[r²SCAN] Li₂NiCoO₄ (P-1): net magnetization = 0.25 Bohr magnetons per atom
[G0W0@r2SCAN] KY₅Ag₄O₁₀ (R-3m): lowest direct r2SCAN+G0W0 bandgap = 4.96 eV, lowest direct bandgap relative to the fundamental bandgap (one-shot GW from r2SCAN) = 0.45 eV
[r2SCAN+rVV10] Mg₄TeSe₃ (P-6m2): computed dE_g/d ln V = 0.11 eV, band gap pressure coefficient = -1.8 meV per GPa, computed volume deformation potential of the minimum direct band gap = -4.49 eV
[r²SCAN] CsNiO₂ (I4/mcm): formation energy from the elements = -0.96 eV per atom
[r²SCAN] Be₂FeN₂ (P-3m1): formation energy from the elements = -0.69 eV per atom
[r2SCAN+rVV10] MnP-type nickel monogermanide: mean atomic volume = 13.1 Å³ per atom; vs experiment: volume 13.40 Å³/atom (diffraction)
[r2SCAN+rVV10] ScAuSi (F-43m): shear modulus = 52.9 GPa, Young modulus = 138 GPa
[r²SCAN] Y₃Mn₃Ga₂B (P-62m): maximum atomic magnetic moment μ_max = 3.78 Bohr magnetons, volume magnetization μ0M = 0.00 T, magnitude of the spin polarisation of the Fermi-level density of states = 0.0 %, E(lowest non-FM order) − E(FM) = -143 meV per magnetic atom
[PBE] Li₅SiN₃ (C2/m): mean atomic volume = 9.0 Å³ per atom
[r2SCAN+U+rVV10] RbMn₂Cl₆ (P4/mmm): volumetric mass density = 2.90 g/cm^3, E_hull (compound itself excluded from the hull) = 77 meV per atom, Fermi-level density of states = 0.15 per eV per atom
[r²SCAN] sodium cyanate (NaOCN) (R3m): static relative permittivity = 4.1
[PBE+U] MnTcO3 (R3c): formation energy from the elements = -1.82 eV per atom
[r2SCAN+rVV10] CaAgAs (P-62m): shear modulus = 43 GPa, Young modulus = 106 GPa
[HSEsol] CaMg₃Se₄ (Pm): net magnetization = 0.00 Bohr magnetons per atom
[r²SCAN] InBi (F-43m): net magnetization = 0.00 Bohr magnetons per atom
[PBE] Re2Os2P (P63/mmc): volumetric mass density = 18.43 g/cm^3, E_hull (compound itself excluded from the hull) = 199 meV per atom, cohesive energy = 7.22 eV per atom, Fermi-level density of states = 0.62 per eV per atom